| compound | symmetry | lab value | theory | remark | result |
|---|---|---|---|---|---|
| Cu$_3$NbSe$_2$S$_2$ | P$\bar{4}$2m | - | r2SCAN+rVV10 | - | ρ$_{calc}$ 4.98 g cm⁻³; E$_{hull}$ (compound itself excluded from the hull) 1 meV/atom; cohesive energy 4.48 eV per atom |
| CaRh$_2$B$_2$ | Fddd | volume = 14.29 Å³/atom (diffraction) | r²SCAN | - | volume 14.4 Å3/atom |
| K$_2$I$_3$Br | C2/m | - | r2SCAN+rVV10 | - | formation energy -1.17 eV per atom |
| Li$_2$B$_2$Se$_5$ | Cmcm | - | r²SCAN | - | ρ$_{calc}$ 3.38 g cm⁻³; E$_{hull}$ (compound itself excluded from the hull) 16 meV/atom; cohesive energy 3.73 eV per atom |
| InS (indium monosulfide) | Pnnm | density = 5.2 g/cm³ (orthorhombic, 298 K) | GGA-PBE | - | ρ$_{calc}$ 4.67 g cm⁻³; E$_{hull}$ (compound itself excluded from the hull) 21 meV/atom; cohesive energy 3.20 eV per atom |
| Cu$_3$PdTaTe$_4$ | P$\bar{4}$3m | - | r2SCAN+rVV10 | - | volume 24.3 Å3/atom |
| NaAgIn$_5$ | P4/mmm | - | GGA-PBEsol | - | volume 24.2 Å3/atom |
| Na$_2$O$_2$ (sodium peroxide) | P$\bar{6}$2m | highest zone-centre phonon = 794 cm⁻¹ (powder, Raman) | r²SCAN | without LO-TO splitting | highest phonon wavenumber at q = 0 (without LO–TO splitting) 861 cm⁻¹ |